First-principles data

monoclinic Ni$_{3}$Se$_{4}$, (001) surface, 15.8 Å thick film by DFT-PBE => density of states N(E) averaged over approximately E$_{F}$ ± 0.2 eV 0.619 states/eV per atom
hcp Fe, (0001) surface, 21.1 Å thick film by DFT-PBE (remark: doubtful) => work function Φ 5.2 eV; vs experiment: Fe (Im-3m): work function = 4.62 eV
YTaBr4Cl4 (space group P2) by DFT-r2SCAN (remark: doubtful: it includes the strain energy of another functional's geometry) => ΔH$_{mix}$ relative to YTaCl$_{8}$ (P2) and YTaBr$_{8}$ (P2) -1.979 meV/atom
FeCoPdNi (space group Pm, #6) by DFT-r2SCAN => net spin moment 1.4 Bohr magnetons per atom; vs experiment: Fe0.25Co0.25Ni0.25Pd0.25 (alloy, Fm-3m): saturation moment per atom = 1.458 μB (50 K, isothermal magnetization curve)
KAuC2N2 (space group R-3), Ba substituting for K (site 1 of 2), 1 in 6 by DFT-PBEsol (remark: doubtful: it includes the strain energy of another functional's geometry) => substitutional energy -0.7 eV
ScCuSi (space group P$\bar{6}$2m, #189), (10$\bar{1}$0) surface, 11.0 Å thick film by DFT-PBEsol => mean NN distance 2.531 Å, geometric slab thickness excluding atomic radii 9.991 Å, shortest interatomic distance 2.419 Å
HfZrO$_{4}$ (space group P2$_{1}$/m, #11), (010) surface, 3.6 Å thick film by DFT-PBE => VBM depth below vacuum 5.9 eV
Au$_{5}$Ag, (110) slab, thickness ≈ 8 Å, indexed as {210} in the underlying cubic cell, Pd substituted for the outermost Au by DFT (LDA) => density of states N(E) averaged over approximately E$_{F}$ ± 0.2 eV 0.347 states/eV per atom
Sc6Ga2CN7 (space group Cm), close pair by PET-OMat-S (machine-learned potential) (remark: doubtful: the cells may differ in a second way, such as a distortion that only some of them made, so their differences needn't come from the stated change) => pair interaction energy (negative = attractive) -0.368 eV
ScNbSi$_{2}$ (space group Pmc2$_{1}$, #26) by MACE-MPA-0 (machine-learned potential) => polycrystalline shear modulus in the Voigt-Reuss-Hill approximation 87.75 GPa, Young's modulus (Voigt–Reuss–Hill average) 220.9 GPa
AuCuSn2 (space group Imm2), (010) surface, 5.2 Å film by DFT-PBEsol => density of states N(E) averaged over approximately E$_{F}$ ± 0.2 eV 0.627 states/eV per atom
KFe$_{2}$As$_{2}$ (space group I4/mmm, #139) by DFT-PBE => density of states N(E) averaged over approximately E$_{F}$ ± 0.2 eV 0.828 states/eV per atom, degree of spin polarisation around E$_{F}$ -64.73 %, maximum atom-resolved spin moment 0.962 μ_B
monoclinic Cu4SeSO10 (space group Cm, No. 8) by MACE-MPA-0 (machine-learned potential) => polycrystalline shear modulus in the Voigt-Reuss-Hill approximation 17.74 GPa, Young's modulus (Voigt–Reuss–Hill average) 48.59 GPa, highest zone-center phonon frequency of the computed cell 1099 cm⁻¹, ΔH$_{mix}$ relative to Cu$_{2}$SO$_{5}$ (C2/m) and Cu$_{2}$SeO$_{5}$ (C2/m) 4.659 meV/atom
Zr$_{2}$N (space group P4$_{2}$/mnm, #136), P replacing N, 1 in every 8 substituted by DFT-PBE => density of states N(E) averaged over approximately E$_{F}$ ± 0.4 eV 0.495 states/eV per atom
LaAgOS (space group P4/nmm, #129), (100) surface, 8.2 Å thick film by DFT-PBEsol (remark: doubtful: it includes the strain energy of another functional's geometry) => surface energy γ 1.0 J/m^2
Bi$_{3}$Te$_{2}$Se (space group P3m1, #156), neutral Bi vacancy (site 2 of 6), supercell size: 36 atoms, reference: pure elements by MACE-MPA-0+D3(BJ) (machine-learned potential) => ΔE$_{f}$ 1.3 eV
ScIn$_{2}$Al$_{3}$N$_{6}$ (space group Cm, #8) by PW91 (remark: doubtful: it includes the strain energy of another functional's geometry) => enthalpy of formation -1.1 eV/atom
In$_{2}$GaAlN$_{4}$ (space group P3m1, #156), neutral N vacancy (next to 3 Al and 1 Ga), supercell size: 32 atoms, reference: pure elements by DFT (LDA) (remark: doubtful: it includes the strain energy of another functional's geometry) => ΔE$_{f}$ 4.5 eV
GaN, (110) slab, thickness ≈ 11 Å, B substituted for the outermost Ga by DFT-PBE => VBM depth below vacuum 6.2 eV
CaGaGeH (space group P3m1, #156), (11$\bar{2}$0) surface, 8.3 Å thick film by LAK (remark: doubtful: it includes the strain energy of another functional's geometry) => surface energy γ 0.7 J/m^2
CuAgGa$_{2}$Se$_{4}$ (space group I$\bar{4}$, #82) by DFT-PBEsol => density 5.692 g/cc, mean NN distance 2.429 Å, length of lattice vector a 5.723 Å, lattice constant c 11.17 Å, avg. distance from Ag to its 4 NNs 2.575 Å, avg. distance from Cu to its 4 NNs 2.397 Å
ScIn3C3 (space group P-6m2) by DFT-PBEsol => calculated E$_{g}$ 0.0 eV
Fe$_{2}$CoPd (space group Cmcm, #63), (001) surface, 8.1 Å thick film by DFT-PBEsol => net spin moment 2.0 Bohr magnetons per atom
Na$_{2}$Re$_{2}$AsP (space group P4mm, #99), Te replacing P, +3% biaxial strain in the (001) plane, 1/4 doping by SCAN => density of states N(E) averaged over approximately E$_{F}$ ± 0.4 eV 0.408 states/eV per atom
Sr$_{4}$Se$_{3}$S (space group Pm$\bar{3}$m, #221) by DFT-r2SCAN => harmonic mean of the directional hole effective masses 0.481 mₑ, ΔH$_{mix}$ relative to SrSe (Fm$\bar{3}$m) and SrS (Fm$\bar{3}$m) 10.20 meV/atom
BiSbTe3 (space group R3m), sheet, 2 layers by LDA+SOC => work function Φ 5.1 eV
AlN, neutral interstitial Al, 48-atom supercell by DFT-r2SCAN => total spin magnetic moment of the cell 1 μ_B, maximum atom-resolved spin moment 0.046 μ_B
RbHg$_{2}$ (space group Imma, #74), (100) surface, 5.3 Å thick film by DFT-r2SCAN => work function Φ 2.5 eV
WMo6 (space group C2/m) by PET-MAD-S 1.6 (machine-learned potential) => enthalpy of formation 0.0 eV/atom
Na$_{3}$BSeS$_{2}$ (space group C2/c, #15) by r2SCAN+D3(BJ) => volume 21 Å³ per atom
WO$_{2}$Br$_{2}$ (space group Pmma, #51), nanosheet, thickness of 2 layers by HSE06@PBE => VBM depth below vacuum 7.5 eV
IrRhPd$_{2}$ (space group C2/m, #12), (010) surface, 4.1 Å thick film by DFT (LDA) => density of states N(E) averaged over approximately E$_{F}$ ± 0.2 eV 1.772 states/eV per atom